Calculated properties

Formula	Space group	Case	Theory	Remark	Result	measured
CdMn$_4$S$_5$	R-3m	(0001) biaxial strain, ε = +1.5%	PBEsol	-	density of states within about 0.2 eV of the Fermi level 0.460 states/eV per atom; spin polarisation near the Fermi level -20.23 %; largest spin moment on one atom 3.980 μB; mean in-plane stress, positive in tension 1.798 GPa	-
MgZn3GeO6	R3m	-	PBE	doubtful: the gap is so narrow that the bands may be inverted	hole mass (harmonic mean over directions) 0.493 m_e	-
HfMoN$_2$	P-6m2	-3% [1-100] uniaxial strain, lateral dimensions fixed	PBE	-	computed band gap 0.00 eV	-
Al$_8$Se$_5$S$_3$	P3m1	-	PET-OMat-S+D3(BJ) (machine-learned potential)	-	volume 23.3 Å³/atom	-
MgCdZn$_8$Se$_{10}$	P3m1	-	PBEsol	-	hole mass (harmonic mean over directions) 0.417 m_e	-
Mg$_4$ZnCdO$_6$	Pm	(001) biaxial strain, ε = -1%	r²SCAN	-	volume 9.9 Å³/atom	-
Ti$_3$C$_2$Si	P6$_3$/mmc	-	CHGNet 0.3.0 (machine-learned potential)	-	volume 12.0 Å³/atom	volume 11.96 Å³/atom (diffraction)
Sn$_3$GeSi$_2$N$_8$	Pm	-	PBEsol	-	volume 13.4 Å³/atom	-
NaLaTi2O6	P4/mmm	+1.12% shear strain between [110] and [001]	MACE-MPA-0 (machine-learned potential)	-	energy relative to the unstrained cell 0.405 meV/atom; shear stress 0.968 GPa	-
AlInSiGeO$_7$	P1	-	B3LYP	-	computed smallest direct gap 4.948 eV	-
HfSi$_5$N$_8$	Pm	-	PET-OMAD-S+D3(BJ) (machine-learned potential)	-	formation energy -1.27 eV/atom	-
BaSrZr$_2$O$_6$	Pmm2	-	PBEsol	-	electron effective mass 0.57 m_e	-
CsRbI$_8$	Pc	-	LDA	-	formation energy -1.10 eV/atom	-
HfTaMoC$_3$	P3m1	-	PBEsol	-	volume 11.1 Å³/atom	-
BaFe$_2$S$_4$	P6$_3$22	-	PBE	-	computed smallest direct gap 0.643 eV	-
antimony telluride	R-3m	uniaxial strain ε = +1.5% along [11-20]	PET-OMAD-S+D3(BJ) (machine-learned potential)	-	volume 29.7 Å³/atom	unstrained Sb2Te3 (R-3m): volume 31.97 Å³/atom (302 K, diffraction)
4H diamond (C)	P63/mmc	-	LDA	-	bulk modulus 464 GPa	C (diamond): bulk modulus 443 GPa (isothermal)
Zr2TiN3	I4/mmm	-	PBEsol	-	volume 11.1 Å³/atom	-
Ba2ZrPbO6	Fm-3m	-	PBEsol	-	shear modulus (Hill average) 79.03 GPa; Young's modulus (Hill average) 200.0 GPa; elastic constant C11 265.6 GPa; elastic constant C12 80.58 GPa; elastic constant C44 71.12 GPa	-
WSSe	-	two-dimensional crystal	PBEsol	doubtful	electron effective mass 0.62 m_e	-
W$_4$S$_7$Se	P3m1	(0001) biaxial strain, ε = -1%	GFN1-xTB (tight binding)	-	electron effective mass 1.01 m_e	-
TaVO$_5$	P2$_1$/m	-	PBEsol	-	lattice constant a 3.897 Å; lattice constant b 3.718 Å; lattice constant c 12.39 Å; density 5.768 g/cm³; mean distance to the nearest neighbour 1.804 Å; β of the conventional cell 90.06 °	-
Sr2CaRu3O9	Cmmm	-	LDA	-	formation energy -2.15 eV/atom	-
alpha-quartz SiO2	P3221	+2.4% biaxial strain in the (10-10) plane	PBE	-	energy relative to the unstrained cell 4.000 meV/atom; mean in-plane stress, positive in tension 2.241 GPa	-